Simulation summary

LDA predicts that VPtSSe3 [Pm] (remark: doubtful: it includes the strain energy of another functional's geometry) has a ΔE_f of -0.55 eV atom⁻¹.
optB88-vdW gives antimony on the tungsten site (SbW) (site 2 of 4) in ordered WSe0.25Te1.75 [P3m1] (substitution level 1/12) (remark: doubtful: it includes the strain energy of another functional's geometry) a substitutional energy of 2.21 eV.
PBEsol gives niobium on the tungsten site (NbW) (site 1 of 2) in TaW2Mo2C5 [P3m1] (substitution level 1/8) a substitutional energy of 0.18 eV.
PBE0@PBE predicts that ordered Ga0.75Al0.25N [Pm] has a calculated widest band gap in the vicinity of the Fermi level of 4.383 eV and a calculated E_LUMO − E_HOMO of 4.383 eV. In the lab, Ga0.75Al0.25N (alloy, amorphous) shows an optical gap of 4.1 eV (film, from transmission cutoff near 300 nm, UV-visible transmission).
PBEsol gives HfSnS2Se2 [Cm] a ΔE_f of -0.87 eV atom⁻¹.
PBEsol predicts that a (111)-oriented surface of Al2Ti [Fm-3m] (thickness t = 10.7 Å) (remark: doubtful: the cells may differ in a second way, such as a distortion that only some of them made, so their differences needn't come from the stated change) has a workfunction of 3.40 eV.
SevenNet-0 (machine-learned potential) gives LaYAl2O6 [P4/mmm] an energy of mixing ΔE_mix (reference states: LaAlO3 and YAlO3, both in space group Pm-3m) of 2.319 meV/atom.
r2SCAN+D3(BJ) predicts that a sheet of SnSSe [P21/m] (3 layers) has an electron affinity (EA) of 5.26 eV.
LDA predicts that the (11-20) surface of TiTa3C3 [R3m] (7.7 Å film) has a surface energy per unit area of 3.92 J/m2.
optB86b-vdW predicts that BiI3 (bismuth(III) iodide) [P-31m] has a calculated electronic band gap of 2.14 eV. In the lab, BiI3 (rhombohedral R-3) shows an optical gap of 1.67 eV (single crystal).
RPBE gives hcp strontium (remark: doubtful) a density of states within about 0.4 eV of the Fermi energy of 1.409 states/eV per atom.
PBE predicts that a neutral lead-on-sulfur antisite (PbS) (site 1 of 2) in ordered PbS0.5Se0.25Te0.25 [P2/m] (32 atoms/cell) (remark: doubtful: the moment doesn't fit the electron count, so bands are partly filled on this k-mesh) has a net spin magnetization integrated over the cell of 1.84 μ_B and a maximum local spin moment of 0.339 μ_B.
MACE-MPA-0 (machine-learned potential) predicts that In4Ga2P3Sb3 [Pmm2] has a modulus of rigidity (Hill average) of 23.09 GPa, a modulus of elasticity (Hill average) of 60.48 GPa, a Voigt-Reuss-Hill Poisson ratio ν_VRH of 0.310 and an empirical Vickers hardness estimate of 3.486 GPa.
AM05 gives chlorine on the oxygen site (ClO) (site 2 of 2) in BaSr2Ti3O9 [P-3m1] (substitution level 1/18) (remark: doubtful) a net spin magnetization integrated over the cell of 0.007 μ_B and a maximum local spin moment of 0.002 μ_B.
r2SCAN predicts that selenium on the chlorine site (SeCl) in PbFCl-type BaFCl (substitution level 1/8) has an a of 4.418 Å, a c of 7.274 Å, an average bond length at the dopant site (9 nearest neighbors) of 3.325 Å and a relative variation of the volume per atom of 1.487 %.
PBE gives neutral oxygen at an interstitial site (O_i) in Ge3Si2C3 [P3m1] (32 atoms/cell) a displacement d_max of the most displaced host atom of 1.062 Å.
LAK predicts that cubic perovskite strontium titanium trioxide has a calculated widest band gap in the vicinity of the Fermi level of 2.443 eV and a calculated E_LUMO − E_HOMO of 2.443 eV. In the lab, it shows a band gap of 3.3 eV (perovskite).
SevenNet-0 (machine-learned potential) gives KCo2SbAs [I4mm] a bulk modulus B_0 of 40 GPa.
PBEsol predicts that BiOBr (bismuth(III) oxybromide) [Pnma] has a hole conductivity effective mass (directional harmonic mean) of 1.058 mₑ.
PBEsol gives the (11-20) surface of Ni2SbTe2 [P63/mmc] (3.9 Å film) a workfunction of 4.39 eV.
PBEsol gives gallium on the beryllium site (GaBe) in NaBeSb [P6_3/mmc] (-1.6% biaxial strain in the (0001) plane, 1/8 doping) (remark: doubtful) a net spin magnetization integrated over the cell of 0.276 μ_B and a maximum local spin moment of 0.034 μ_B.
PET-OMat-S (machine-learned potential) predicts that Hf2RuNi [P4/mmm] (remark: without LO-TO splitting) has a highest phonon wavenumber at q = 0 (without LO–TO splitting) of 179 cm^-1.
r2SCAN gives a (11-20)-oriented surface of B2NP [R3m] (thickness t = 4.3 Å) (remark: doubtful) a workfunction of 5.57 eV.
PET-OMat-S (machine-learned potential) predicts that ordered In0.5Ga0.5AlS3 [R3] has a modulus of rigidity (Hill average) of 36.46 GPa, a modulus of elasticity (Hill average) of 95.59 GPa, a highest Γ-point phonon frequency of the simulation cell of 359.5 cm^-1, an energy of mixing ΔE_mix (reference states: GaAlS3 and InAlS3, both in space group R3c) of 4.213 meV/atom, a Voigt-Reuss-Hill Poisson ratio ν_VRH of 0.311 and a longitudinal sound velocity v_l (polycrystalline) of 5.944 km/s.